crystal  space group  system  theory  result  lab value
vanadium(II) chloride (VCl2)  C2/m, No. 12  -  MVS  magnetization M 0.0 μB/atom  -
SrCaCd4O6  C2, No. 5  -  DFT-HSE06  mean interatomic distance between calcium and its 6 nearest neighbouring atoms 2.386 Å; mean interatomic distance between cadmium and its 6 nearest neighbouring atoms 2.380 Å  -
MgCuAgSiSe4  I-4, No. 82  -  DFT (LDA)  volume 23 Å³/atom  -
MgZn2Se2Te  P3m1, No. 156  -  DFT-PBEsol  volume 25 Å³/atom  -
M'-yttrium tantalate  P2/c, No. 13  -1.5% biaxial strain parallel to (010), zero out-of-plane strain  DFT-r2SCAN  total energy per atom referenced to zero strain 8.043 meV per atom; average in-plane stress (tensile positive) -7.234 GPa  -
CsOsF6  R-3m  +1.2% shear strain between [1-100] and [11-20]  HSE12s  theoretical E_gap 4.3 eV  -
RbNaS  P4/nmm, No. 129  -  HSE06+BSE  index of refraction at 589 nm (excitons included) 2.230  -
BaCu2Al  R-3m, No. 166  ε_[0001] = +0.75%, uniaxial  PET-MAD-S 1.6 (machine-learned potential)  volume 23 Å³/atom  -
InTiPt6  P4/mmm, No. 123  -  SevenNet-0 (machine-learned potential)  isotropic shear modulus μ (Hill approximation) 48.10 GPa; E_Hill 134.0 GPa; elastic stiffness constant C11 264.8 GPa; elastic stiffness constant C12 190.2 GPa; elastic stiffness constant C13 179.3 GPa; elastic stiffness constant C33 250.5 GPa  -
MgNb2Ni3  P4/mmm, No. 123  biaxially strained by +1.6% in the (001) plane  DFT-HSE06  N(E) within ~0.2 eV of E_F 0.537 states/eV per atom; total energy per atom referenced to zero strain 5.711 meV per atom; average in-plane stress (tensile positive) 4.064 GPa  -
β-cristobalite silica  I-42d, No. 122  -  MS2  volume 15 Å³/atom  SiO2 (P3121): volume 12.62 Å³/atom (diffraction)
BaMgB2O5  C2  -1% biaxial strain in the (100) plane  DFT-HSE06  distance from barium to the furthest atom in its first coordination sphere 3.044 Å; lattice strain Δd/d_0 of the (100) planes 0.725 %  -